Calculated properties

| crystal | space group | case | theory | remark | result | experimental value |
|---|---|---|---|---|---|---|
| B6P5As | Cm | - | DFT-r2SCAN | - | lattice parameter along the a axis 10.72 Å; unit cell dimension b 3.234 Å; c lattice constant 9.151 Å | - |
| Zn3InAlO6 | R3m | Cl at the O position (Cl_O) (site 3 of 6), 16.7% Cl | DFT-PBEsol | - | lattice parameter along the a axis 3.256 Å; c lattice constant 46.69 Å; average distance from the dopant site to its 4 nearest neighbors 2.593 Å; atomic volume change ΔΩ/Ω0 13.06 % | - |
| In3AlGaP5(010) | Cm | 8.1 Å film | HSE06@PBE | - | computed E_gap 1.9 eV | - |
| TlI | I4/mmm | neutral Tl vacancy defect (Vac_Tl), under +1% of biaxial strain in the (001) plane, 32-atom cell, I-rich | DFT-r2SCAN | doubtful: it includes the strain energy of another functional's geometry | defect formation enthalpy ΔHf 0.3 eV | - |
| NbWSSe3 | P3m1 | vanadium at the W position, 1 in 4 | vdW-DF-C09 | doubtful | density of electronic states g(E) within roughly 0.4 eV on either side of the Fermi level 0.498 states/eV per atom | - |
| wurtzite AlAs(11-20) | P63mc | 10.0 Å film | DFT-r2SCAN | doubtful: it includes the strain energy of another functional's geometry | surface formation energy 0.8 J m⁻² | - |
| Ni3RuSi8 | Pm-3m | - | DFT-PBE | - | formation enthalpy -0.4 eV per atom | - |
| Mg5HgSTe5 | Cm | - | DFT-PBEsol | - | lattice parameter along the a axis 16.47 Å; unit cell dimension b 4.482 Å; c lattice constant 10.61 Å; density ρ 4.361 g/cm3; mean nearest-neighbor separation 2.681 Å; β (conventional cell) 105.3 deg | - |
| Y2Te2Se | - | 2D slab | DFT-PBEsol | - | lattice parameter along the a axis 4.200 Å; separation of the outermost nuclei along the surface normal 6.873 Å | - |
| α-LiAlO2 | R-3m | Pb substituting for Al, under -0.75% of biaxial strain in the (0001) plane ({111} on the underlying cubic axes), 1 in 7 | PBEsol+D3(BJ) | - | computed widest DOS gap near the Fermi level EF 3.156 eV; computed HOMO-LUMO gap 0.078 eV | - |
| InGa3As2Sb2 | P3m1 | neutral Ga vacancy (site 2 of 3), under +1.6% of biaxial strain in the (0001) plane, 32-atom cell | PW91 | doubtful | total magnetization of the cell 0.964 μB | - |
| AlSb(110) | - | 4.4 Å film | DFT-PBE | - | electron affinity 3.5 eV | electron affinity = 3.6 eV ((110) face, photoelectric threshold minus the band gap) |
| Sn | Imma | (100) surface, 11.5 Å film | DFT-PBE | - | mean nearest-neighbor separation 3.026 Å; separation of the film's two opposite outermost atomic planes 8.413 Å; separation of the closest pair of atoms 3.026 Å | - |
| MoSi3C4 | P3m1 | - | rev-vdW-DF2 | doubtful: the average over energy may be far from the value at the Fermi level itself, and can even change the other way | density of electronic states g(E) within roughly 0.4 eV on either side of the Fermi level 0.306 states/eV per atom | - |
| CoFe(100) | Cmmm | 8.3 Å film | DFT-PBEsol | - | surface formation energy 2.9 J m⁻² | - |
| Ti2NbN3(001) | I4/mmm | 19.4 Å film | revPBE | doubtful: it includes the strain energy of another functional's geometry | surface formation energy 1.1 J m⁻² | - |
| HfSn2S5Se | P3m1 | P at the Se position (P_Se), 1 in 4 | DFT (LDA) | doubtful: it includes the strain energy of another functional's geometry | energy of substitution 1.7 eV | - |
| Rh2S3(0001) | R-3c | 5.3 Å film | LAK | - | electron affinity 5.0 eV | - |
| Al2Ti(111) | Fm-3m | 10.7 Å film | DFT-PBEsol | doubtful: the cells may differ in a second way, such as a distortion that only some of them made, so their differences needn't come from the stated change | surface formation energy 0.7 J m⁻² | - |
| Ca2Au2Pb(100) | P4/mbm | 11.9 Å film | revPBE | doubtful: it includes the strain energy of another functional's geometry | surface formation energy 0.6 J m⁻² | - |
| WMoSi4 | C2/m | (100) surface, 15.6 Å film | PET-OMat-S (machine-learned potential) | - | surface formation energy 2.2 J m⁻² | - |
| MgCu2O3 | Pmmn | - | MACE-MPA-0 (machine-learned potential) | - | volume 10 Å^3/atom | volume = 9.94 Å³/atom (diffraction) |
| L12 FeNi3(111) | - | 4.0 Å film | DFT (LDA) | - | work function φ 5.1 eV | - |
| GeMoTe3 | - | sheet | DFT-PBE | not the ground state; doubtful | density of electronic states g(E) within roughly 0.4 eV on either side of the Fermi level 0.342 states/eV per atom; electron spin polarization in an energy window around EF 36.79 %; largest local spin magnetic moment μ_spin 2.154 μB | - |